Computed values

1. rhombohedral PtSrO3(11-20) slab in No. 148, t_film = 11.1 Å: HSE06 hybrid DFT calculated direct band gap 2.251 eV
2. monoclinic Pb4O2SBr2 in No. 12, two-dimensional structure, 1-layer: HSE06 hybrid DFT calculated direct band gap 2.785 eV, hole effective mass (harmonic mean over directions) 0.561 m_0
3. trigonal SbTeCl in No. 156: r2SCAN+D3(BJ) calculated direct band gap 1.230 eV
4. orthorhombic BiSc2SbO8(010) slab in No. 65, t_film = 10.4 Å: r2SCAN+D3(BJ)-ATM calculated direct band gap 1.019 eV
5. Ga2SeTe2 in Cc, (010) surface, 10.5 Å film: HSE06 hybrid DFT calculated direct band gap 1.456 eV; vs measured: bulk Ga2SeTe2 (defect zincblende with ordered vacancy planes, F-43m): band gap 1.22 eV (optical transmission and reflectance)
6. rhombohedral PtSnHfSe6 in No. 146, two-dimensional structure, 2-layer slab: r2SCAN+D3(BJ) calculated direct band gap 1.493 eV
7. trigonal Sn2Ca6O in No. 164: r2SCAN+D3(BJ)-ATM calculated direct band gap 0.179 eV
8. Hf3TiS4Se4 in Cm, sheet, 2 layers: HSE06+D3 calculated direct band gap 1.013 eV
9. rhombohedral GeSi6C(11-20) slab in No. 160, t_film = 7.4 Å: HSE06 hybrid DFT (remark: doubtful) calculated direct band gap 0.553 eV
10. Cu2HfS3 in C2/m: HSE06 hybrid DFT calculated direct band gap 1.622 eV
11. SrSnF6 in Fm-3m, (001) surface, 8.7 Å film: HISS+SOC calculated direct band gap 8.861 eV
12. triclinic CuSrO4 in No. 2: r2SCAN+D3(BJ) calculated direct band gap 1.165 eV
13. YScInN3 in Pmmn, (010) surface, 4.7 Å film: DFT-LDA calculated direct band gap 1.622 eV
14. tetragonal BiSrLi(100) slab in No. 129, t_film = 12.0 Å: HSE06 hybrid DFT calculated direct band gap 0.712 eV
15. tetragonal Ag2MgGeSe4 in No. 82: HISS calculated direct band gap 1.877 eV, hole effective mass (harmonic mean over directions) 0.429 m_0
16. SrCaHgP2 in Cmc21, (110) surface, 12.3 Å film: vdW-DF-C09 calculated direct band gap 0.924 eV
17. In2PSb in Ima2, (010) surface, 11.0 Å film: r2SCAN meta-GGA calculated direct band gap 0.819 eV
18. trigonal Sr3P2 in No. 164: HSE06 hybrid DFT calculated direct band gap 1.810 eV
19. orthorhombic Bi2SSe2(001) slab in No. 62, t_film = 11.5 Å: HISS calculated direct band gap 2.203 eV
20. MgHgSe2 in I-42d, (110) surface, 10.6 Å film: LAK calculated direct band gap 1.930 eV
21. cubic Sr2NF(001) slab in No. 227, t_film = 7.9 Å: vdW-DF2 calculated direct band gap 0.484 eV
22. Pb7S5Se2 in P-1, (110) surface, 8.2 Å film: HSE06 hybrid DFT calculated direct band gap 1.759 eV
23. berndtite (SnS2) in No. 164: DFT-LDA calculated direct band gap 1.698 eV; vs measured: smallest direct gap 2.88 eV (CdI2 type, single crystal, forbidden direct transitions, optical absorption)
24. tetragonal Na4KI5(110) slab in No. 139, t_film = 9.8 Å: HSE06 hybrid DFT calculated direct band gap 4.702 eV